DFT results

Q: What does HSE06+D3 give for orthorhombic holmium cobaltite (remark: 4f levels left out)?
A: The calculated E_g is 3.24 eV.

Task: estimate the rVV10 result for Tl2Ba2CaCu2O8 (Tl-2212) in I4/mmm.
Answer: calculated E_g 0.00 eV

Q: What does DD-RSH-CAM with spin-orbit coupling give for ZnS2 in Pa-3 (on the r2SCAN structure)?
A: The calculated E_g is 2.80 eV.
In experiments on it, the band gap is 2.7 eV.

Q: What does HSE06 hybrid DFT give for K2Ce(PO4)2 in I41/amd (on the r2SCAN structure)?
A: The calculated E_g is 3.10 eV.
In experiments on K2Ce(PO4)2 (P21/c), the band gap is 2.46 eV (optical absorption).

Q: What does SCAN give for Cu2SnS3 in Cc?
A: The calculated E_g is 0.00 eV.

Q: What does r²SCAN+D3 give for monoclinic Ga2S3 in Cc?
A: The calculated E_g is 2.38 eV.
When Ga2S3 (Cc) is measured, the band gap is 3.05 eV (monoclinic, single crystal, 300 K, thermoreflectance).

Task: estimate the PBE+U result for brannerite-type MgV2O6 in C2/m (remark: it relaxed far from the starting structure).
Answer: calculated E_g 2.59 eV

Task: estimate the PBE0 result for TiBr4 in Pa-3.
Answer: calculated E_g 4.90 eV

Task: estimate the GGA-PBEsol result for ZrW2O8 (zirconium tungstate) in P2_13.
Answer: calculated E_g 3.65 eV
Measurements on it find a band gap of 4.0 eV.

Q: What does OFR2 give for Cr7C3 in Pnma?
A: The calculated E_g is 0.00 eV.
When Cr7C3 (phase not stated) is measured, the band gap is 0 eV (metallic, no gap).

Task: estimate the r²SCAN+D4 result for jeppeite (potassium hexatitanate) in C2/m.
Answer: calculated E_g 3.31 eV
When K2Ti6O13 (C2/m) is measured, the band gap is 3.5 eV (powder).

Task: estimate the B3LYP result for rock-salt NaCl in Fm-3m (on the r2SCAN structure).
Answer: calculated E_g 6.87 eV
As measured, it has a band gap of 9.0 eV.

Q: What does HSE06+D3 give for CuInTe2 (copper indium telluride) in I-42d?
A: The calculated E_g is 1.21 eV.
Measurements on it find a band gap of 0.96 eV.

Task: estimate the an optimally tuned hybrid with spin-orbit coupling result for Pb2VO8Se2Cl in P2_1 (based on the r2SCAN crystal structure).
Answer: calculated E_g 3.04 eV
As measured, Pb2VO8Se2Cl (monoclinic) has a band gap of 2.41 eV.

Task: estimate the r²SCAN0 result for LiN3 in C2/m.
Answer: calculated E_g 6.20 eV

Q: What does HSE06 hybrid DFT give for Hg3Cs2I8 in Cm (remark: it relaxed far from the starting structure)?
A: The calculated E_g is 2.82 eV.

Q: What does LC-ωPBE give for γ-germanium nitride (based on the r2SCAN crystal structure)?
A: The calculated E_g is 8.50 eV.

Task: estimate the r²SCAN0 result for spinel zinc ferrite.
Answer: calculated E_g 3.90 eV
Experimentally, it has a band gap of 1.92 eV (spinel).

Q: What does CAM-B3LYP give for Cu3Ba2NaS5 in C2/m (based on the r2SCAN crystal structure)?
A: The calculated E_g is 4.41 eV.

Task: estimate the B3LYP result for rocksalt strontium sulfide in Fm-3m (after r2SCAN+rVV10 structural relaxation).
Answer: calculated E_g 3.92 eV
When it is measured, the band gap is 4.1 eV (298 K).

Q: What does B3LYP give for YCd4O(BO3)3 in Cm?
A: The calculated E_g is 3.93 eV.

Q: What does DD-r²SCANH with spin-orbit coupling give for CsIO3 in R3m (on the r2SCAN structure)?
A: The calculated E_g is 5.52 eV.
In experiments on it, the band gap is 4.2 eV (powder).

Q: What does GGA-PBEsol give for V2Ba2Te2O11 in P2_1/m?
A: The calculated E_g is 3.18 eV.

Q: What does PBE0 give for InBiBa2Se5 in Cmc2_1?
A: The calculated E_g is 2.45 eV.
Experiment gives InBiBa2Se5 (Cmc21) a band gap of 1.4 eV.

Task: estimate the r²SCANh result for K3Cu3Th2S7 in Cmcm.
Answer: calculated E_g 2.28 eV
In the lab, it shows an optical gap of 2.49 eV (at an unstated temperature, by optical spectroscopy).

Q: What does mBJ give for Ta2Mn3O8 in I4_1/a (structure optimized with r2SCAN+U)?
A: The calculated E_g is 2.82 eV.

Q: What does B3LYP give for Cs4GeP4Se12 in Pca2_1 (after r2SCAN+rVV10 structural relaxation) (remark: it relaxed far from the starting structure)?
A: The calculated E_g is 2.42 eV.
As measured, Cs4GeP4Se12 (orthorhombic) has a band gap of 2.0 eV.

Task: estimate the rVV10 result for Li2B4O7 (lithium tetraborate) in I4_1cd.
Answer: calculated E_g 5.70 eV
As measured, it has an optical gap of 7.3 eV (absorption edge).

Q: What does PBEsol with ACBN0's U's give for B1 holmium nitride (based on the r2SCAN crystal structure) (remark: 4f levels left out)?
A: The calculated E_g is 1.02 eV.
In experiments on HoN (Fm-3m), the smallest direct gap is 1.48 eV (film, optical spectroscopy).

Task: estimate the LAK result for ThSi2-type barium digermanide.
Answer: calculated E_g 0.00 eV
As measured, BaGe2 (orthorhombic, Pnma) has a band gap of 1.0 eV.

Q: What does an optimally tuned hybrid with spin-orbit coupling give for Sn3HgCs2S8 in P2_12_12_1 (after r2SCAN+rVV10 structural relaxation)?
A: The calculated E_g is 3.20 eV.
As measured, Sn3HgCs2S8 (P212121) has a band gap of 2.72 eV (orthorhombic).

Q: What does CAM-B3LYP give for CdI2-type manganese(II) iodide (at the r2SCAN+U+rVV10 geometry)?
A: The calculated E_g is 6.03 eV.
Experimentally, MnI2 (P-3m1) has a band gap of 4.4 eV (film, 1 layer, scanning tunnelling microscopy and spectroscopy).